With GGA-PBE, we obtain for PdNiGe2 in P21/m (+1.5% biaxial strain in the (010) plane) a lattice constant a of 5.695 Å, a lattice constant b of 3.466 Å, a lattice constant c of 6.195 Å, a density of 8.431 g/cm³, a mean distance to the nearest neighbour of 2.427 Å and a shortest distance from Pd to its first shell of neighbours of 2.531 Å. With rev-vdW-DF2, we obtain for trigonal GST-147 a lattice constant a of 4.304 Å, a lattice constant c of 23.65 Å, a density of 6.358 g/cm³, a mean distance to the nearest neighbour of 3.033 Å, a shortest distance from Ge to its first shell of neighbours of 3.003 Å and a longest distance from Ge to its first shell of neighbours of 3.003 Å. When it is measured, a = 4.23, c = 23.82 Å (trigonal layered 147 phase, single crystal, 300 K, powder XRD) and the density is 6.503 g/cm³ (trigonal, calculated from lattice parameters). Calculations on AlAs (aluminum arsenide) (at 4 GPa) with GGA-PBE yield a lattice constant a of 5.632 Å, a density of 3.789 g/cm³, a mean distance to the nearest neighbour of 2.439 Å, a shortest distance from As to its first shell of neighbours of 2.439 Å, a longest distance from As to its first shell of neighbours of 2.439 Å and a change in volume of -5.162 %. As measured, AlAs (cubic, F-43m) at ambient pressure has a density of 3.76 g/cm³ (300 K). As measured, AlAs (zincblende, F-43m) at ambient pressure has a = 5.661 Å (298 K). Calculations on Hf3Zr3N4 in C2/m (+1.5% uniaxial strain along [001]) with GGA-PBE yield a lattice constant a of 15.70 Å, a lattice constant b of 3.237 Å, a lattice constant c of 5.705 Å, a density of 9.978 g/cm³, a mean distance to the nearest neighbour of 2.283 Å and a shortest distance from Zr to its first shell of neighbours of 2.280 Å. Calculations on orthorhombic Al₂B₂N₃Sb in No. 38 (at 8 GPa) with GGA-PBE yield a lattice constant a of 2.892 Å, a lattice constant b of 7.532 Å, a lattice constant c of 9.703 Å, a density of 3.762 g/cm³, a mean distance to the nearest neighbour of 1.644 Å and a shortest distance from Sb to its first shell of neighbours of 2.367 Å. With r²SCAN, we obtain for ilmenite-type manganese metastannate in No. 148 (-1.5% equibiaxial strain in (0001)) a lattice constant a of 5.289 Å, a lattice constant c of 14.72 Å, a density of 6.192 g/cm³, a mean distance to the nearest neighbour of 2.050 Å, a shortest distance from Mn to its first shell of neighbours of 2.104 Å and a longest distance from Mn to its first shell of neighbours of 2.311 Å. In experiments on unstrained MnSnO3 (R-3), a = 5.359, c = 14.505 Å (diffraction). With GGA-PBEsol, we obtain for rhombohedral cadmium manganese selenide Cd₄MnSe₅ in No. 160 a lattice constant a of 4.275 Å, a lattice constant c of 52.08 Å, a density of 5.435 g/cm³, a mean distance to the nearest neighbour of 2.596 Å, a shortest distance from Mn to its first shell of neighbours of 2.492 Å and a longest distance from Mn to its first shell of neighbours of 2.556 Å. With GGA-PBEsol, we obtain for orthorhombic Bi₂WO₆ (BWO) in No. 64 (-1% [001] uniaxial strain) a lattice constant a of 5.391 Å, a lattice constant b of 16.73 Å, a lattice constant c of 5.342 Å, a density of 9.621 g/cm³, a mean distance to the nearest neighbour of 2.051 Å and a shortest distance from O to its first shell of neighbours of 1.892 Å. When unstrained Bi2WO6 (Pca21) is measured, the density is 9.5 g/cm³. Calculations on ScIn3O6 in R3 with DFT-LDA yield a lattice constant a of 5.417 Å, a lattice constant c of 14.36 Å, a density of 6.627 g/cm³, a mean distance to the nearest neighbour of 2.086 Å, a shortest distance from O to its first shell of neighbours of 2.052 Å and a longest distance from O to its first shell of neighbours of 2.252 Å. Calculations on GeSi4C5 in R3m with rev-vdW-DF2 yield a lattice constant a of 2.714 Å, a lattice constant c of 50.95 Å, a density of 3.756 g/cm³ and a mean distance to the nearest neighbour of 1.893 Å. With GGA-PBE, we obtain for cubic magnesium zinc oxide Mg₃ZnO₄ in No. 215 a lattice constant a of 4.609 Å, a density of 3.432 g/cm³, a mean distance to the nearest neighbour of 1.992 Å, a shortest distance from O to its first shell of neighbours of 1.988 Å and a longest distance from O to its first shell of neighbours of 2.018 Å. With GGA-PBEsol, we obtain for La2GaAl2As in Imm2 (+1.6% biaxial strain in the (001) plane) a lattice constant a of 4.397 Å, a lattice constant b of 4.411 Å, a lattice constant c of 14.56 Å, a density of 5.604 g/cm³, a mean distance to the nearest neighbour of 2.720 Å and a shortest distance from As to its first shell of neighbours of 2.471 Å. With GGA-PBE, we obtain for c-boron phosphide a lattice constant a of 4.546 Å, a density of 2.954 g/cm³ and a mean distance to the nearest neighbour of 1.969 Å. As measured, it has a = 4.538 Å (sphalerite, 298 K, low-temperature form) and a density of 2.9 g/cm³. Calculations on tetragonal Al₅P₄As in No. 82 (-3% equibiaxial strain in (001)) with GGA-PBEsol yield a lattice constant a of 8.453 Å, a lattice constant c of 5.677 Å, a density of 2.733 g/cm³, a mean distance to the nearest neighbour of 2.354 Å, a shortest distance from P to its first shell of neighbours of 2.345 Å and a longest distance from P to its first shell of neighbours of 2.351 Å. With GGA-PBEsol, we obtain for rhombohedral lithium tin carbide Li₂Sn₂C₃ in No. 160 a lattice constant a of 3.493 Å, a lattice constant c of 27.56 Å, a density of 4.915 g/cm³, a mean distance to the nearest neighbour of 2.160 Å, a shortest distance from Sn to its first shell of neighbours of 2.118 Å and a longest distance from Sn to its first shell of neighbours of 2.213 Å. With GGA-PBEsol, we obtain for monoclinic AuCsBr₂Cl in No. 8 (-2% equibiaxial strain in (100)) a lattice constant a of 10.76 Å, a lattice constant b of 10.52 Å, a lattice constant c of 7.545 Å, a density of 5.586 g/cm³, a mean distance to the nearest neighbour of 2.674 Å and a shortest distance from Cs to its first shell of neighbours of 3.685 Å. Calculations on tetragonal strontium calcium ruthenium oxide SrCaRu₂O₆ in No. 121 with GGA-PBEsol yield a lattice constant a of 5.425 Å, a lattice constant c of 7.872 Å, a density of 6.104 g/cm³, a mean distance to the nearest neighbour of 2.067 Å, a shortest distance from Ru to its first shell of neighbours of 1.968 Å and a longest distance from Ru to its first shell of neighbours of 1.974 Å. Calculations on monoclinic LiPSe₂ in No. 9 (+1.6% equibiaxial strain in (100)) with GGA-PBE yield a lattice constant a of 12.29 Å, a lattice constant b of 5.658 Å, a lattice constant c of 5.623 Å, a density of 3.598 g/cm³, a mean distance to the nearest neighbour of 2.406 Å and a shortest distance from P to its first shell of neighbours of 2.237 Å. With GGA-PBE, we obtain for trigonal Sn₃SiGe₄ in No. 156 a lattice constant a of 4.255 Å, a lattice constant c of 14.19 Å, a density of 5.038 g/cm³ and a mean distance to the nearest neighbour of 2.584 Å. With GGA-PBE, we obtain for hexagonal calcium magnesium copper sulfide CaMgCuS₃ in No. 174 (+3% [0001] uniaxial strain) a lattice constant a of 6.298 Å, a lattice constant c of 3.749 Å, a density of 2.890 g/cm³, a mean distance to the nearest neighbour of 2.407 Å, a shortest distance from Cu to its first shell of neighbours of 2.224 Å and a longest distance from Cu to its first shell of neighbours of 2.224 Å. With PBE+D3(BJ), we obtain for CdI2-type hafnium disulphide (+3% equibiaxial strain in (0001)) a lattice constant a of 3.706 Å, a lattice constant c of 5.683 Å, a density of 5.958 g/cm³, a mean distance to the nearest neighbour of 2.559 Å, a shortest distance from S to its first shell of neighbours of 2.559 Å and a longest distance from S to its first shell of neighbours of 2.559 Å. In experiments on unstrained HfS2 (hexagonal, P-3m1), a = 3.64, c = 5.84 Å and the density is 6.03 g/cm³ (theoretical density). With GGA-PBEsol, we obtain for orthorhombic Ti-W-Al compound Ti₂WAl₅ in No. 25 (-2% equibiaxial strain in (001)) a lattice constant a of 3.757 Å, a lattice constant b of 3.968 Å, a lattice constant c of 8.085 Å, a density of 5.710 g/cm³, a mean distance to the nearest neighbour of 2.694 Å and a shortest distance from Al to its first shell of neighbours of 2.661 Å. With DFT-LDA, we obtain for orthorhombic hafnium zirconium oxide HfZr₃O₈ in No. 21 (+1.5% equibiaxial strain in (100)) a lattice constant a of 5.503 Å, a lattice constant b of 10.71 Å, a lattice constant c of 5.697 Å, a density of 5.740 g/cm³, a mean distance to the nearest neighbour of 2.048 Å and a shortest distance from Zr to its first shell of neighbours of 2.054 Å. Calculations on orthorhombic tantalum niobium nitride TaNb₂N₃ in No. 38 (+1% [100] uniaxial strain) with GGA-PBE yield a lattice constant a of 5.642 Å, a lattice constant b of 2.972 Å, a lattice constant c of 15.45 Å, a density of 10.48 g/cm³, a mean distance to the nearest neighbour of 2.216 Å and a shortest distance from N to its first shell of neighbours of 2.209 Å. With PBE+U, we obtain for KMnAs3O9 in P-6c2 a lattice constant a of 7.114 Å and a lattice constant c of 10.60 Å. With GGA-PBE, we obtain for Ta2TiVO8 in Imm2 a lattice constant a of 6.716 Å, a lattice constant b of 6.721 Å, a lattice constant c of 6.062 Å, a density of 7.144 g/cm³ and a mean distance to the nearest neighbour of 1.994 Å. With GGA-PBE, we obtain for CsNiCl3-type caesium cadmium bromide (+2% [112̄0] uniaxial strain) a lattice constant a of 7.895 Å, a lattice constant c of 6.900 Å, a density of 4.269 g/cm³, a mean distance to the nearest neighbour of 3.039 Å, a shortest distance from Cd to its first shell of neighbours of 2.810 Å and a longest distance from Cd to its first shell of neighbours of 2.821 Å. In experiments on unstrained CsCdBr3 (hexagonal, P63/mmc), a = 7.681, c = 6.726 Å and the density is 4.77 g/cm³. With DFT-LDA, we obtain for ScTaO4 in P-4m2 (at 7.5 GPa) a lattice constant a of 3.419 Å, a lattice constant c of 4.992 Å, a density of 8.249 g/cm³ and a change in volume of -3.201 %. With PBE+D3(BJ), we obtain for In3GaSe4 in P3m1 (+1% uniaxial strain along [1-100]) a lattice constant a of 3.991 Å, a lattice constant c of 16.56 Å, a density of 5.343 g/cm³, a mean distance to the nearest neighbour of 2.618 Å, a shortest distance from Ga to its first shell of neighbours of 2.540 Å and a longest distance from Ga to its first shell of neighbours of 2.628 Å. With GGA-PBE, we obtain for AlTa₃C₂ MAX phase (-2% [11̄00] uniaxial strain) a lattice constant a of 3.058 Å, a lattice constant c of 19.38 Å, a density of 12.42 g/cm³, a mean distance to the nearest neighbour of 2.295 Å, a shortest distance from C to its first shell of neighbours of 2.176 Å and a longest distance from C to its first shell of neighbours of 2.220 Å. Experiment gives unstrained AlTa3C2 (MAX phase, P63/mmc) a = 3.09, c = 19.15 Å. Experiment gives unstrained AlTa3C2 (P63/mmc) a density of 12.2 g/cm³ (theoretical density from lattice parameters). With GGA-PBEsol, we obtain for tetragonal ruthenium cobalt nickel silicide RuCo₂Ni₂Si₁₀ in No. 107 a lattice constant a of 3.784 Å, a lattice constant c of 27.44 Å, a density of 5.218 g/cm³, a mean distance to the nearest neighbour of 2.309 Å, a shortest distance from Si to its first shell of neighbours of 2.275 Å and a longest distance from Si to its first shell of neighbours of 2.705 Å. Calculations on orthorhombic magnesium palladium fluoride MgPdF₄ in No. 65 with GGA-PBE yield a lattice constant a of 6.743 Å, a lattice constant b of 6.795 Å, a lattice constant c of 3.382 Å, a density of 4.430 g/cm³, a mean distance to the nearest neighbour of 2.054 Å and a shortest distance from F to its first shell of neighbours of 1.991 Å.